Calculations on rhombohedral RhRu in R-3m, #166 with GGA-PBEsol yield an average DOS within approximately ±0.2 eV of the Fermi level of 0.987 states/eV per atom, a ⟨v_F⟩ of 6.273 10⁵ m/s, a direction-averaged Drude plasma frequency of 9.326 eV, a Drude ħω_p (ab-plane component) of 9.574 eV, an unscreened plasma frequency along c of 8.811 eV and a bulk resistivity × MFP, directional mean of 4.119 10⁻¹⁶ Ω m².
With GGA-PBE, we obtain for monoclinic Cu2AgAl in P2/m, #10 an average DOS within approximately ±0.2 eV of the Fermi level of 0.301 states/eV per atom and a ⟨v_F⟩ of 9.242 10⁵ m/s.
With r²SCAN, we obtain for Ge3SiO8 in Cmmm a lattice constant a of 6.150 angstrom, a b of 6.170 angstrom, a lattice parameter c of 5.656 angstrom, a crystal density of 5.787 g/cm^3, a mean nearest-neighbor separation of 1.828 angstrom and a min. Ge–1NN distance of 1.868 angstrom.
Calculations on tetragonal AuAgF4 in I4/mcm, #140 (-2% biaxial strain parallel to (001)) with r²SCAN yield a lattice constant a of 5.590 angstrom, a lattice parameter c of 11.02 angstrom, a crystal density of 7.344 g/cm^3, a mean nearest-neighbor separation of 2.048 angstrom, a min. Ag–1NN distance of 2.472 angstrom and a first-shell Ag bond distance (max.) of 2.472 angstrom. In the lab, unstrained AuAgF4 (I4/mcm) shows a = 5.791, c = 10.817 Å (diffraction).
With GGA-PBEsol, we obtain for orthorhombic Sb2GaP3 in Imm2, #44 (remark: without LO-TO splitting) a maximum zone-center phonon frequency (no LO-TO splitting) of 311 cm-1.
With GGA-PBEsol, we obtain for a 2D sheet of VZrS4 a magnetization M of 0.16 μ_B/atom.
With GGA-PBE, we obtain for trigonal ordered W0.5Mo0.5Al5 in P312, #149 (+2% biaxial strain parallel to (10-10)) a V/N of 15.9 Å^3/atom.
Calculations on SrGa2Se4 in Cccm (-1.2% biaxial strain in the (010) plane) with r²SCAN yield a strain energy of 2.011 meV atom⁻¹ and an average in-plane normal stress (+ tensile, − compressive) of -0.965 GPa.
With optB88-vdW, we obtain for trigonal Zn2HgCd3Te6 in P3m1, #156 a V/N of 34.2 Å^3/atom.
With GGA-PBEsol, we obtain for a 2D sheet of WSe2 (remark: without LO-TO splitting) a maximum zone-center phonon frequency (no LO-TO splitting) of 310 cm-1.
With PW91, we obtain for a sheet of TaSnSe4 an average DOS within approximately ±0.2 eV of the Fermi level of 0.422 states/eV per atom.
With GGA-PBE, we obtain for hexagonal ordered Ta0.5Nb0.5Co3 in P-6m2, #187 (-0.75% uniaxial deformation along [11-20]) an average DOS within approximately ±0.2 eV of the Fermi level of 0.984 states/eV per atom, a strain energy of 0.733 meV atom⁻¹ and a uniaxial normal stress (compression negative) of -2.493 GPa.